Q: What does MS2 give for ScPd2Zn (#123)?
A: The electronic density of states near the Fermi level (within about 0.2 eV) is 0.557 states/eV per atom and the average Fermi velocity is 4.268 10⁵ m/s.

When unstrained VPt3 (Cu3Au type, Pm-3m) is measured, the saturation moment per atom is 0.0253 μB (atomically ordered).
Q: What does r2SCAN+SOC give for L12 VPt3 ([001] axis strained uniaxially by +1.5%) (remark: doubtful)?
A: The total magnetic moment per atom is 0.34 μB/atom.

Q: What does LDA give for InGaAl3As5 (#44)?
A: The V/N is 23.3 Å³/atom.

Q: What does r2SCAN give for Mg3HfZr5N3 (#8)?
A: The electronic density of states near the Fermi level (within about 0.4 eV) is 0.546 states/eV per atom and the maximum phonon frequency at Γ (simulation cell) is 509.5 cm-1.

Q: What does r2SCAN give for Rb2AgRhH6 (#164) (remark: without LO-TO splitting)?
A: The top zone-centre optical mode is 1828 cm-1.

Experiment gives Al0.75Ga0.25N (alloy, wurtzite, P63mc) a band gap of 5.25 eV (film, 300 K, deep-UV photoluminescence).
Task: estimate the HSE06 result for GaAl3N4 (#38) (uniaxial strain ∥ [100]: +2%, transverse dimensions constant).
Answer: calculated bandgap 4.46 eV

Task: estimate the SevenNet-0 (machine-learned potential) result for Cu2ZnPbS4 (#121).
Answer: G_VRH 15.01 GPa, Hill Young's modulus EH 41.69 GPa, c11 77.83 GPa, c12 59.94 GPa, c13 55.02 GPa and c33 68.93 GPa

Task: estimate the LDA result for Ag2HgGeS2Te2 (#42).
Answer: E_form -0.14 eV atom⁻¹

Q: What does HSE06 give for Cd2HgZnS4 (#156)?
A: The cell length a is 4.081 angstrom, the lattice parameter c is 13.41 angstrom, the density is 5.314 g/cm³ and the average nearest-neighbour interatomic distance is 2.475 angstrom.

Task: estimate the r2SCAN+D3(BJ)-ATM result for RbLuO2 (#194).
Answer: lowest q = 0 optical phonon frequency ν_opt (minus sign if imaginary) 41.21 cm-1, orientationally averaged electronic relative permittivity εr,∞ 3.566, n∞ (orientational average) 1.888 and Δn (ne − no) -0.094

Q: What does r2SCAN+SOC give for AgV4GaC2 (P-6m2)?
A: The electronic density of states near the Fermi level (within about 0.2 eV) is 0.526 states/eV per atom.

Task: estimate the HSE06 result for ZrTi3Si4 (Cm) (+1% uniaxial strain along [100]).
Answer: electronic density of states near the Fermi level (within about 0.2 eV) 0.241 states/eV per atom, elastic strain energy 0.836 meV atom⁻¹ and axial stress under uniaxial loading (tensile positive) 1.821 GPa

Task: estimate the HSE06 result for LaCuTe (#187) (keeping the LaPdTe lattice).
Answer: electronic density of states near the Fermi level (within about 0.2 eV) 0.126 states/eV per atom

Q: What does mBEEF give for Rb4K2Au4BrCl (#44)?
A: The E_form is -0.94 eV atom⁻¹.

Q: What does HISS give for PdAgNiSn2 (P3m1)?
A: The lowest q = 0 optical phonon frequency ν_opt (minus sign if imaginary) is 94.28 cm-1.

Q: What does r2SCAN+D3(BJ) give for gamma-elemental nitrogen (remark: doubtful: two programs disagree under rev-vdW-DF2)?
A: The V/N is 19.1 Å³/atom.

Q: What does SevenNet-l3i5 (machine-learned potential) give for Pt3Zn2Sb (#164) (remark: without LO-TO splitting)?
A: The top zone-centre optical mode is 172 cm-1.

Q: What does PBEsol give for ZnCdBr4 (#17)?
A: The harmonic mean of the directional hole effective masses is 0.928 mₑ.

Q: What does HSE06 give for Sc2C3N6 (R-3c) (remark: without LO-TO splitting)?
A: The top zone-centre optical mode is 2319 cm-1.

Q: What does MS0 give for V2NbNi (P4/mmm)?
A: The electronic density of states near the Fermi level (within about 0.2 eV) is 1.364 states/eV per atom and the average Fermi velocity is 2.453 10⁵ m/s.

Task: estimate the r2SCAN result for TiMnRhSi (#216).
Answer: harmonic mean of the directional hole effective masses 0.399 mₑ

Task: estimate the MACE-MPA-0 (machine-learned potential) result for Hf2Ti2CN2 (#44).
Answer: E_form -1.34 eV atom⁻¹

Task: estimate the r2SCAN+rVV10 result for NaSnGaF6 (#143).
Answer: G_VRH 18.12 GPa, Hill Young's modulus EH 46.02 GPa, c11 81.99 GPa, c12 37.26 GPa and c13 12.34 GPa

Q: What does PBEsol give for chalcopyrite BeSiAs2?
A: The E_form is -0.20 eV atom⁻¹.

Measurements on ZnSe (F-43m) at ambient pressure find a volume of 22.76 Å³/atom (diffraction).
Task: estimate the PBEsol result for zinc-blende ZnSe (pressure: 2 GPa).
Answer: V/N 21.7 Å³/atom

Q: What does MACE-MPA-0+D3(BJ) (machine-learned potential) give for BaPbI (#166) ([11-20] axis strained uniaxially by +3%)?
A: The lowest q = 0 optical phonon frequency ν_opt (minus sign if imaginary) is 35.67 cm-1.

Q: What does HSE06 give for SrZnInAl2 (#44) (remark: without LO-TO splitting)?
A: The top zone-centre optical mode is 319 cm-1.

Q: What does r2SCAN give for CaPd2P4 (#139) (keeping the BaPd2P4 lattice)?
A: The average nearest-neighbour interatomic distance is 2.415 angstrom and the average distance from the Ca site to its 24 nearest neighbors is 3.665 angstrom.

Task: estimate the r2SCAN result for Tl2PBi (#122).
Answer: electronic density of states near the Fermi level (within about 0.4 eV) 0.153 states/eV per atom and maximum phonon frequency at Γ (simulation cell) 264.1 cm-1

Q: What does Hartree-Fock give for c-Zr3N4 (I-43d) (-1% biaxial strain in the (001) plane)?
A: The lowest q = 0 optical phonon frequency ν_opt (minus sign if imaginary) is 107.3 cm-1.

Q: What does r2SCAN+D3(BJ) give for Na2SrOsO6 (#225)?
A: The calculated direct band gap is 1.169 eV.

Q: What does r2SCAN give for MgZnSSe (R3m) (at 1 GPa)?
A: The cell length a is 3.981 angstrom, the lattice parameter c is 39.18 angstrom, the density is 3.720 g/cm³, the average nearest-neighbour interatomic distance is 2.405 angstrom, the shortest center-to-vertex distance in the Zn coordination polyhedron is 2.327 angstrom and the maximum first-shell bond length around zinc is 2.445 angstrom.